Calculations on rhombohedral AgSbTe<sub>2</sub> with HSE06 yield a computed bandgap of 0.00 eV. Experiment gives AgSbTe2 (alloy, Fm-3m) a band gap of 0.38 eV (infrared diffuse reflectance edge).
Calculations on K3Ni2F8 in Cmmm with r²SCAN+U yield a formation energy per atom of -2.59 eV per atom.